First-principles data

crystal, symmetry, system, theory, remark, volume per atom [A^3/atom], lab value
NaNbO3, "Amm2, orthorhombic", -, revPBE, -, 13.0, NaNbO3 (Pbcm): volume 11.92 Å³/atom (diffraction)
Ga6N5P, "P3m1, trigonal", -, GFN1-xTB (tight binding), -, 14.7, -
wurtzite HgTe, -, (11-20) in-plane biaxial strain of -0.75%, Stillinger-Weber (force field), -, 33.5, unstrained HgTe (F-43m): volume 34.01 Å³/atom (diffraction)
BiF3, "Fm-3m, cubic", input structure in space group P-43m, SevenNet-0+D3(BJ) (machine-learned potential), -, 11.6, "volume 12.10 Å³/atom (295 K, diffraction)"
Pb2TiSnO6, Pmm2, +1% biaxial strain in the (100) plane, MACE-MPA-0 (machine-learned potential), -, 13.9, -
KNbO3, Amm2, -, PBEsol, -, 12.8, volume 12.94 Å³/atom (diffraction)
cubic perovskite CsPbF3, -, uniaxial [001] strain of -0.5%, CHGNet 0.3.0+D3(BJ) (machine-learned potential), -, 22.9, unstrained CsPbF3 (Pm-3m): volume 21.77 Å³/atom (diffraction)
defect stannite ZnGa2S4, -, -, r2SCAN+D3(BJ), -, 20.3, -
Cu3Au5, "I4/mmm, tetragonal", -, MACE-MPA-0 (machine-learned potential), -, 16.0, -
CoNiRh4S8, F-43m, -, MACE-MPA-0 (machine-learned potential), -, 16.3, -
epsilon-In2S3, -, -, LDA, -, 21.5, volume 21.83 Å³/atom (diffraction)
Pb5STe4, I4/mmm, -, r2SCAN, -, 33.2, -
SnGe2O6, "C2, monoclinic", "C2 configuration, 67% heteroatomic pairs", optB88-vdW, -, 14.5, -
Al3C2F, "P-4m2, tetragonal", -, PBE, -, 10.9, -
siegenite (CoNi2S4), -, (001) in-plane biaxial strain of +2.4%, r2SCAN, -, 14.9, -
Ge, -, -, Tersoff (force field), -, 22.6, "volume 22.63 Å³/atom (298 K, diffraction)"
GaS, "P6_3/mmc, hexagonal", -, r2SCAN+D3(BJ)-ATM, -, 17.8, -
CoCuAl2, "P4/mmm, tetragonal", P = 4 GPa, SevenNet-l3i5 (machine-learned potential), doubtful: it relaxed to a cell whose proportions differ from the given one's by over 8%, 12.5, -
Mo3InTe3, "P6_3/m, hexagonal", (11-20) in-plane biaxial strain of +0.5%, PET-OMat-S (machine-learned potential), -, 26.7, -
HfCo2NiSi4, "Pm, monoclinic", -, r2SCAN, -, 12.8, -
Cu2PbTiO4, "I-4m2, tetragonal", P = 20 GPa, PBEsol, -, 11.2, -
WMoTe4, "P-6m2, hexagonal", -, r2SCAN+rVV10, -, 25.7, -
ZrSiO4, "P2, monoclinic", -, PBEsol, -, 16.8, ZrSiO4 (I41/amd): volume 10.88 Å³/atom (diffraction)
ZrAu2, "I4/mmm, tetragonal", -, SevenNet-l3i5 (machine-learned potential), -, 19.3, -
SbBPAs, "R3m, rhombohedral", -, r2SCAN, -, 18.9, -
TiZrC2, "R-3m, rhombohedral", -, PBE, -, 11.6, -
SnSi3C2Ge2, "Cm, monoclinic", -, PET-OMat-S (machine-learned potential), -, 16.7, -
Ge2SiC, "P3m1, trigonal", (0001) in-plane biaxial strain of +1.5%, PET-MAD-S 1.6 (machine-learned potential), -, 16.8, -
Ga2PAs, "Pmm2, orthorhombic", -, GFN1-xTB (tight binding), -, 23.2, -
SnPb5, "I-4m2, tetragonal", P = 1 GPa, PBEsol, -, 38.9, -
SnCSi, P3m1, -, PET-MAD-S 1.6 (machine-learned potential), -, 17.3, -
Mg2ZrTiO6, "Fm-3m, cubic", -, SevenNet-l3i5 (machine-learned potential), -, 12.7, -